{"compound": "AgRh4Ti5", "space_group": "P4/mmm", "method": "DFT-LDA", "average DOS within approximately ±0.2 eV of the Fermi level [states/eV per atom]": 1.212}
{"compound": "geikielite (TiMgO3)", "space_group": "R-3, no. 148", "method": "GGA-PBEsol", "remark": "without LO-TO splitting", "highest phonon wavenumber at q = 0 (without LO–TO splitting) [cm-1]": 702, "expt.": "highest zone-centre phonon 714 cm⁻¹ (powder, 293 K, Raman spectroscopy)"}
{"compound": "Pt2Mo-type Ni2Mo", "space_group": "Immm, no. 71", "method": "RPA@r2SCAN", "ΔEf [eV/atom]": -0.03}
{"compound": "HfY2O5", "space_group": "Cmcm, no. 63", "method": "r2SCAN+rVV10", "calculated lowest direct bandgap [eV]": 4.759}
{"compound": "Hg3MgS2Te2", "space_group": "Pm, no. 6", "system": "biaxial ε∥ = +1.6%, (001) plane", "method": "SevenNet-l3i5 (machine-learned potential)", "remark": "without LO-TO splitting", "highest phonon wavenumber at q = 0 (without LO–TO splitting) [cm-1]": 304}
{"compound": "TaHfBa2O6", "space_group": "P4/mmm, no. 123", "method": "PBEsol+U", "average DOS within approximately ±0.2 eV of the Fermi level [states/eV per atom]": 0.225}
{"compound": "ScLuTe2BrCl", "space_group": "Pmm2, no. 25", "method": "HSE06+D3", "calculated lowest direct bandgap [eV]": 1.702}
{"compound": "GaZn2Ir6Hf3", "space_group": "Immm, no. 71", "method": "r²SCAN", "lowest zone-center optical phonon frequency (negative if imaginary) [cm-1]": 87.20}
{"compound": "LaSeBr", "space_group": "P4/nmm, no. 129", "method": "DFT-LDA", "V/N [Å3/atom]": 26.1}
{"compound": "NbLa2KO6", "space_group": "C2/m, no. 12", "method": "r²SCAN", "calculated lowest direct bandgap [eV]": 4.228}
{"compound": "HgInF3", "space_group": "Pm-3m, no. 221", "method": "vdW-DF-cx", "ΔEf [eV/atom]": -1.76}
{"compound": "SnPbSSe", "space_group": "R3m, no. 160", "system": "biaxial ε∥ = -3%, (0001) plane", "method": "GGA-PBEsol", "E(ε) − E(0) [meV atom⁻¹]": 12.28, "mean in-plane normal stress in the tension-positive convention [GPa]": -2.469}
{"compound": "WTe3Se8", "space_group": "R-3m, no. 166", "method": "HISS", "calculated Eg [eV]": 0.00}
{"compound": "GaY3O6", "space_group": "Cmc2_1, no. 36", "method": "HSE", "calculated lowest direct bandgap [eV]": 5.609, "expt.": "band gap 5.49 eV (powder, UV-visible absorption)"}
{"compound": "hcp Fe", "space_group": "P6_3/mmc, no. 194", "system": "biaxial ε∥ = +1.5%, (11-20) plane", "method": "PET-OMat-S (machine-learned potential)", "V/N [Å3/atom]": 10.5, "expt.": "unstrained Fe (Im-3m): volume 11.76 Å³/atom (298 K, diffraction)"}
{"compound": "GaZn2La3", "space_group": "P4/mmm, no. 123", "system": "biaxial ε∥ = +1.5%, (100) plane", "method": "GGA-PBEsol", "remark": "without LO-TO splitting", "highest phonon wavenumber at q = 0 (without LO–TO splitting) [cm-1]": 122}
{"compound": "ordered Cd0.25Zn0.75Te", "space_group": "P-4m2, no. 115", "system": "biaxial ε∥ = +0.8%, (001) plane", "method": "PBEsol+U", "E(ε) − E(0) [meV atom⁻¹]": 0.572, "mean in-plane normal stress in the tension-positive convention [GPa]": 0.449}
{"compound": "NbTa2N3", "space_group": "P6_3/mmc, no. 194", "method": "GGA-PBEsol", "intrinsic resistivity at 300 K [micro-ohm cm]": 17.9}
{"compound": "NaO2Cl", "space_group": "C2/c", "system": "+1% uniaxial strain along [001]", "method": "MACE-MPA-0 (machine-learned potential)", "E(ε) − E(0) [meV atom⁻¹]": 0.183, "stress along the uniaxial loading direction (positive for tension) [GPa]": 0.370}
{"compound": "AlLaNi2As2", "space_group": "P-3m1", "method": "GGA-PBEsol", "lowest zone-center optical phonon frequency (negative if imaginary) [cm-1]": 69.50}
{"compound": "BiMgRb", "space_group": "P4/nmm, no. 129", "system": "biaxial ε∥ = -2.25%, (110) plane", "method": "PET-OMat-S (machine-learned potential)", "lowest zone-center optical phonon frequency (negative if imaginary) [cm-1]": 48.50}
{"compound": "α-Ti", "system": "+1% [0001] uniaxial strain", "method": "HSE", "V/N [Å3/atom]": 17.3, "expt.": "unstrained Ti (P63/mmc): volume 17.66 Å³/atom (diffraction)"}
{"compound": "BaRbAs", "space_group": "P6_3/mmc, no. 194", "method": "optPBE-vdW", "remark": "doubtful", "effective mass of electrons [m₀]": 0.19}
{"compound": "chalcopyrite ZnSnAs2", "space_group": "I-42d", "system": "-0.8% uniaxial strain along [001]", "method": "PBEsol+U", "V/N [Å3/atom]": 24.7, "expt.": "unstrained ZnSnAs2 (I-42d): volume 25.04 Å³/atom (diffraction)"}